Simulation summary

In experiments on CaTa4O11 (P6322), the static permittivity is 52.3 (along c, LCR meter). We ran PBEsol on calciotantite (CaTa4O11) and found that its static permittivity is 38.
In experiments on LiIO3 (P63), the static permittivity is 6.6 (for longitudinal-wave transducer element). We ran RPBE on LiIO3 (P63, No. 173) and found that its static permittivity is 7.
Experimentally, CaCO3 (Pnma) has a static permittivity of 8.67 (aragonite, at 1 MHz). When aragonite (CaCO3) is calculated with r2SCAN, the static permittivity is 9.
Measurements on AgCl (Fm-3m) find a static permittivity of 11.2 (293 K, at 10 kHz). We ran r2SCAN0 on rock-salt AgCl (Fm-3m, No. 225) and found that its static permittivity is 11.
When CoO (Fm-3m) is measured, the static permittivity is 12.9 (298 K, at 100 Hz to 10 GHz). When rock-salt CoO is calculated with PBE+U, the static permittivity is 17.
Measurements on Li2B4O7 (I41cd) find a static permittivity of 8.2 (single crystal, surface-wave substrate). When Li2B4O7 (I41cd, No. 110) is calculated with r2SCAN+rVV10, the static permittivity is 7.
Experimentally, PrAlO3 (R-3c) has a static permittivity of 25. We ran BLYP on rhombohedral PrAlO3 and found that its static permittivity is 30.
Experimentally, PrScO3 (Pnma) has a static permittivity of 29 (film, along b, microwave microscopy). When PrScO3 (Pnma, No. 62) is calculated with PBEsol, the static permittivity is 25.
Measurements on SmPO4 (P21/c) find a static permittivity of 11.1 (ceramic, microwave frequency). We ran HSE06 on SmPO4 (P21/c, No. 14) and found that its static permittivity is 11.
Experimentally, LaGaO3 (Pnma) has a static permittivity of 25 (perovskite, 298 K). We ran PBE+D3 on orthorhombic LaGaO3 (Pnma) and found that its static permittivity is 28.
Experimentally, CdSe (P63mc) has a static permittivity of 10.2 (hexagonal). When wurtzite CdSe (P63mc, No. 186) is calculated with BLYP, the static permittivity is 13.
When PbWO4 (I41/a) is measured, the static permittivity is 21.4 (ceramic, microwave frequency). When scheelite-type PbWO4 (I41/a, No. 88) is calculated with revPBE, the static permittivity is 57.
Experiment gives LiZnNbO4 (P4322) a static permittivity of 15.6 (powder, microwave dielectric measurement). We ran HSE06+D3 on tetragonal spinel LiZnNbO4 and found that its static permittivity is 15.
Measurements on LiMgPO4 (Pnma) find a static permittivity of 6.4 (ceramic, sintered at 950 C for 2 h). We ran revPBE on olivine-type LiMgPO4 and found that its static permittivity is 9.
When Gd2CuO4 (I4/mmm) is measured, the static permittivity is 13.5 (single crystal, in the basal plane, 300 K, infrared reflectance). We ran r2SCAN, with PBEsol+U's ε∞ on Gd2CuO4 (I4/mmm, No. 139) and found that its static permittivity is 20.
Measurements on SmNbO4 (C2/c) find a static permittivity of 17.3 (polycrystal, 95.6% dense, Hakki-Coleman microwave resonator). When SmNbO4 (C2/c) is calculated with r2SCAN0, the static permittivity is 19.
Experiment gives BaTi5O11 (P21/c) a static permittivity of 42 (monoclinic, ceramic, microwave frequency). When BaTi5O11 (P21/c, No. 14) is calculated with r2SCAN+rVV10, the static permittivity is 45.
In experiments on KVO3 (Pbcm), the static permittivity is 9.5 (single crystal, along c). When KVO3 (Pbcm, No. 57) is calculated with r2SCAN+D4, the static permittivity is 11.
As measured, Se (P3221) has a static permittivity of 8.5 (hexagonal (grey, metallic), at 3.3 cm wavelength). When t-Se is calculated with r2SCAN0, the static permittivity is 6.
As measured, Li2SO4·H2O (P21) has a static permittivity of 6.5 (298 K, component eps33). When Li2SO4·H2O (P21, No. 4) is calculated with BLYP, the static permittivity is 5.
When Ba3Cr2O8 (R-3m) is calculated with r2SCAN+U, with HSE06's ε∞, the static permittivity is 21.
When MgTe2O5 (Pbcn) is measured, the static permittivity is 10.5 (ceramic, at 5.3 GHz). When MgTe2O5 (Pbcn, No. 60) is calculated with PBE, the static permittivity is 16.
When CuFe2O4 (phase not stated) is measured, the static permittivity is 11.1 (298 K, magnitude, at 172.5 MHz). We ran HSE06 on inverse spinel CuFe2O4 (Imma, No. 74) and found that its static permittivity is 15.
When ZnO (P63mc) is measured, the static permittivity is 8.5 (300 K). We ran r2SCAN0 on ZnO and found that its static permittivity is 8.